First-principles data

* CaAl2 in Fd-3m, at the lattice parameters of BaAl2: PBEsol (remark: without LO-TO splitting) ω_max(Γ) 257 cm^-1
* lonsdaleite Ge: Tersoff (force field) (remark: without LO-TO splitting) ω_max(Γ) 330 cm^-1; vs experiment: highest zone-centre phonon 299 cm⁻¹ (4-layer polytype, powder, Raman)
* MoS2, sheet, +0.75% uniaxial strain along a shortest lattice vector: non-SCC DFTB+LJ (tight binding) (remark: without LO-TO splitting) ω_max(Γ) 725 cm^-1
* InGa3Sb4 in P-4m2: PBEsol (remark: without LO-TO splitting) ω_max(Γ) 215 cm^-1
* AlCd2InO5 in P6_3/mmc: PBEsol (remark: without LO-TO splitting) ω_max(Γ) 696 cm^-1
* Ga3AlAs4 in P3m1: MACE-MPA-0 (machine-learned potential) (remark: without LO-TO splitting) ω_max(Γ) 332 cm^-1
* MnRh2NiAl4 in Cmmm: SevenNet-l3i5 (machine-learned potential) (remark: without LO-TO splitting) ω_max(Γ) 374 cm^-1
* GaSb, (110) in-plane biaxial strain of +1.6%: MACE-MPA-0+D3(BJ) (machine-learned potential) (remark: without LO-TO splitting) ω_max(Γ) 205 cm^-1; vs experiment: unstrained GaSb (zinc blende, F-43m): highest zone-centre phonon 225.6 cm⁻¹ (Raman scattering)